DFT results

Calculations on calcite-type indium borate (R-3c) (under biaxial strain of -1.5% in the (0001) plane) with HSE06@PBE yield a calculated lowest direct bandgap of 5.305 eV.

With AM05, we obtain for LiKBr2 (P4/mmm) (lattice parameters set to LiTlBr2 values) a calculated lowest direct bandgap of 3.452 eV.

With PBE+U, we obtain for titanium dioxide (Pnma) a calculated lowest direct bandgap of 3.502 eV. Experiment gives TiO2 (anatase, I41/amd) a smallest direct gap of 3.98 eV (experiment quoted from earlier work).

With GW (G0W0@PBEsol), we obtain for CaC2-type barium peroxide a calculated lowest direct bandgap of 4.000 eV.

With HSE06@PBE, we obtain for SnGe2O6 (C2) (lattice parameters set to SnSi2O6 values) a calculated lowest direct bandgap of 4.454 eV.

With HSE06@PBE, we obtain for Mg2SiGeO6 (Cm) (+3.38% shear, axes [010] and [100]) a calculated lowest direct bandgap of 5.276 eV.

Calculations on Lu2Ge2O5 (P-3m1) with GGA-PBEsol yield a calculated lowest direct bandgap of 0.842 eV.

With GW (G0W0@PBE), we obtain for Al3PAsSb (P3m1) (+2% axial strain along [11-20] at fixed cross-section) a calculated lowest direct bandgap of 0.986 eV.

Calculations on GeSi5N8 (Pm) (+6.75% shear, axes [010] and [001]) with revPBE yield a calculated lowest direct bandgap of 4.306 eV.

Calculations on cesium tellurium iodide (Fm-3m) (+1.2% shear, axes [110] and [001]) with GGA-PBEsol yield a calculated lowest direct bandgap of 1.502 eV.

Calculations on BaAl2TiO6 (R32) with MS2 yield a calculated lowest direct bandgap of 1.803 eV.

Calculations on CdZnTe2 (P3m1) (biaxially strained by +2% in the (0001) plane, cell otherwise fixed) with HSE06@PBE yield a calculated lowest direct bandgap of 1.357 eV.

With DFT-LDA, we obtain for delta-HAlO2 (Pmn2_1) a calculated lowest direct bandgap of 5.956 eV.

With PBE+D3(BJ), we obtain for In3GaTeSe3 (P3m1) (+2% strain applied along the [0001] axis) a calculated lowest direct bandgap of 0.470 eV.

With PBE0, we obtain for CdHgSTe (Pmm2) a calculated lowest direct bandgap of 1.222 eV.

Calculations on cuprite (copper(I) oxide) with revPBE yield a calculated lowest direct bandgap of 0.371 eV. As measured, it has a band gap of 2.17 eV (cuprite).

Calculations on Sr2HfZrO6 (P21/c) (+2.4% biaxial strain in the (001) plane) with r²SCAN yield a calculated lowest direct bandgap of 4.139 eV.

Calculations on Na2TaNbO6 (P4/m) with DFT-LDA yield a calculated lowest direct bandgap of 2.150 eV.

With optB88-vdW, we obtain for K3Sb2Cl9 (P321) (+3% biaxial strain in the (0001) plane) a calculated lowest direct bandgap of 2.764 eV.

Calculations on Al8AsPSb6 (Amm2) (+1.8% shear, axes [001] and [100]) with mBJ yield a calculated lowest direct bandgap of 1.382 eV.

With GGA-PBEsol, we obtain for Sr2ZrSnO6 (P4/mmm) (lattice parameters set to Sr2RuSnO6 values) a calculated lowest direct bandgap of 3.584 eV.

With GW (G0W0@PBE), we obtain for HfSiC2 (R3m) (+1.5% strain applied along the [1-100] axis) a calculated lowest direct bandgap of 1.745 eV.

With GW (G0W0@PBE), we obtain for Al2PAs (P3m1) (under biaxial strain of +1.5% in the (0001) plane) a calculated lowest direct bandgap of 2.842 eV.

Calculations on hexagonal zinc telluride (P6_3mc) with PBE0@PBE yield a calculated lowest direct bandgap of 2.609 eV. Experimentally, ZnTe (P63mc) has a band gap of 2.3 eV (nanostructure, micro-photoluminescence of single nanowires at room temperature).

Calculations on a sheet of PbMgO2 with PBE0@PBE yield a calculated lowest direct bandgap of 4.161 eV.

With HSE06@PBE, we obtain for BaAl2HfO6 (R32) a calculated lowest direct bandgap of 5.072 eV.

Calculations on an ultrathin sheet of In6TeSSe4 (uniaxial strain of +0.8% in the sheet plane, transverse to the shortest primitive vector) with GGA-PBE yield a calculated lowest direct bandgap of 1.418 eV.

Calculations on zirconium silicate (F-43m) with GW (G0W0@PBE) yield a calculated lowest direct bandgap of 6.900 eV.

Calculations on Cd2SSe (P3m1) (under biaxial strain of +1.5% in the (0001) plane) with GGA-PBE yield a calculated lowest direct bandgap of 0.803 eV.

With GGA-PBE, we obtain for tungsten(VI) oxide (Pm-3m) (under biaxial strain of -1% in the (110) plane) a calculated lowest direct bandgap of 1.653 eV. Experimentally, unstrained WO3 (P21/c) has a smallest direct gap of 3.5 eV (direct optical gap, photoelectrochemical).

With GGA-PBE, we obtain for ScLaBiAlO6 (R3) a calculated lowest direct bandgap of 2.831 eV.

With PBE+D3(BJ), we obtain for CdZnS2 (P3m1) a calculated lowest direct bandgap of 1.262 eV.